r²SCAN run on chromium orthoborate (#167) finished: V/N = 8.6 A^3/atom [measured: volume = 8.59 Å³/atom (diffraction)]
r²SCAN run on Al3Te5 (aluminum telluride) (#51) finished: V/N = 33.2 A^3/atom
r2SCAN+rVV10 run on TaIrSi (tantalum iridium silicide) (#216) finished: theoretical minimum direct band gap = 1.73 eV
perturbation theory (r2SCAN) run on Sb2Te3 (P63mc), temperature: 600, bands: hse06, carriers: holes, doping: 19 finished: high-frequency dielectric constant ε∞ used in the AMSET calculation = 33.1